When the (110) surface of KInS₂ in I4/mcm, no. 140 (against: water) is calculated with HSE06, as a correction to r2SCAN+rVV10 (remark: about 2.7 eV more on a face of like energy), the ionisation energy by HSE06 is 4.21 eV and the electron affinity by HSE06 is 0.82 eV. We ran HSE06, as a correction to r2SCAN+rVV10 on the (010) surface of Na2InGaGe4N8 in Pc and found that its ionisation energy by HSE06 is 5.72 eV and its electron affinity by HSE06 is 2.77 eV. When the (0001) surface of Ni₂As₂O₇ in P3̄, no. 147 is calculated with HSE06, as a correction to r2SCAN+rVV10, the ionisation energy by HSE06 is 10.45 eV and the electron affinity by HSE06 at the most stable face is 7.80 eV. We ran HSE06, with the vacuum from r2SCAN+rVV10 on the (110) surface of Ag₃VO₄ in I4̄2m, no. 121 and found that its ionisation energy by HSE06 is 7.15 eV and its electron affinity by HSE06 at the most stable face is 5.17 eV. We ran HSE06, as a correction to r2SCAN+rVV10 on the (010) surface of RuVO₂F₆ in Amm2, no. 38 (remark: the crystal distorts in a learned potential) and found that its ionisation energy by HSE06 is 10.56 eV and its electron affinity by HSE06 at the most stable face is 7.97 eV. We ran HSE06, as a correction to r2SCAN+rVV10 on the (0001) surface of B6PoO12 in R-3 and found that its ionisation energy by HSE06 is 9.27 eV and its electron affinity by HSE06 at the most stable face is 5.70 eV. We ran HSE06, as a correction to r2SCAN+rVV10 on the (0001) surface of CaBi2O6 in P-31m and found that its ionisation energy by HSE06 is 7.26 eV and its electron affinity by HSE06 at the most stable face is 4.61 eV. We ran HSE06, as a correction to r2SCAN+rVV10 on the (001) surface of LiVMoO₆ in C2/m, no. 12 and found that its ionisation energy by HSE06 is 10.08 eV and its electron affinity by HSE06 at the most stable face is 5.95 eV. We ran HSE06, as a correction to r2SCAN+rVV10 on the (010) surface of Ac₂SiO₄Te in Pbcm, no. 57 and found that its ionisation energy by HSE06 is 5.25 eV and its electron affinity by HSE06 is 1.79 eV. We ran HSE06, as a correction to r2SCAN+rVV10 on the (010) surface of CsPrMgTe3 in Cmcm (against: GaAs) (remark: 4f levels left out) and found that its ionisation energy by HSE06 is 3.66 eV and its electron affinity by HSE06 is 1.39 eV. When the (0001) surface of LiAsTeO₆ in P3̄1c, no. 163 is calculated with HSE06, as a correction to r2SCAN+rVV10, the ionisation energy by HSE06 is 8.76 eV. When the (001) surface of Ni₂V₄MoO₁₅ in P1̄, no. 2 is calculated with HSE06, as a correction to r2SCAN+rVV10, the ionisation energy by HSE06 is 8.93 eV. Experiment gives the (100) surface of Si (Fd-3m) an ionisation energy of 5.3 eV (diamond, single crystal, (100) face, clean 2x1 reconstructed surface) and an electron affinity of 3.83 eV ((100) face, angle-resolved UPS). We ran HSE06, as a correction to r2SCAN+rVV10 on the (100) surface of Si-I and found that its ionisation energy by HSE06 is 5.37 eV and its electron affinity by HSE06 is 4.24 eV. We ran HSE06, as a correction to r2SCAN+rVV10 on the (021) surface of Zn₂Ta₂O₇ in C2/m, no. 12 (remark: about 1.5 eV less on a face of like energy; the crystal distorts in a learned potential) and found that its ionisation energy by HSE06 is 9.38 eV and its electron affinity by HSE06 at the most stable face is 4.25 eV. We ran HSE06, as a correction to r2SCAN on the (010) surface of double perovskite La₂MgHfO₆ (against: GaAs) (remark: about 1.1 eV less on a face of like energy) and found that its ionisation energy by HSE06 is 6.99 eV and its electron affinity by HSE06 is 0.81 eV. We ran HSE06, as a correction to r2SCAN+rVV10 on the (001) surface of RbNaLiCuTe₂ in P4̄m2, no. 115 and found that its ionisation energy by HSE06 is 1.76 eV and its electron affinity by HSE06 at the most stable face is -0.42 eV. We ran HSE06, as a correction to r2SCAN+rVV10 on the (101) surface of Sr₃AlO₄F in I4/mcm, no. 140 and found that its ionisation energy by HSE06 is 6.03 eV and its electron affinity by HSE06 is 0.00 eV. When the (101̄) surface of monoclinic La₂SiO₅ (against: GaAs) is calculated with HSE06, as a correction to r2SCAN, the ionisation energy by HSE06 is 6.91 eV and the electron affinity by HSE06 is 0.69 eV. When the (100) surface of PbUO₄ in Pbcm, no. 57 is calculated with HSE06, as a correction to r2SCAN+rVV10, the ionisation energy by HSE06 is 5.26 eV and the electron affinity by HSE06 at the most stable face is 2.13 eV. We ran HSE06, as a correction to r2SCAN+rVV10 on the (0001) surface of AgNbO3 in R-3 (against: water) and found that its ionisation energy by HSE06 is 6.23 eV and its electron affinity by HSE06 is 2.37 eV. When the (110) surface of ZnVOF₅ in I4mm, no. 107 is calculated with HSE06, as a correction to r2SCAN+rVV10, the ionisation energy by HSE06 is 10.42 eV and the electron affinity by HSE06 at the most stable face is 5.99 eV. When the (001) surface of Cs₂SiAsP in C2/m, no. 12 is calculated with HSE06, as a correction to r2SCAN+rVV10 (remark: about 0.6 eV less on a face of like energy), the ionisation energy by HSE06 is 2.25 eV and the electron affinity by HSE06 at the most stable face is 0.37 eV. We ran HSE06, as a correction to r2SCAN+rVV10 on the (001) surface of RbAl₂SbTe₂ in P4̄m2, no. 115 and found that its ionisation energy by HSE06 is 2.04 eV and its electron affinity by HSE06 at the most stable face is 0.25 eV. We ran HSE06, as a correction to r2SCAN+rVV10 on the (110) surface of ordered Mg₀.₇₅Zn₀.₂₅Te in P4̄3m, no. 215 (against: water) and found that its ionisation energy by HSE06 is 6.19 eV and its electron affinity by HSE06 is 3.38 eV.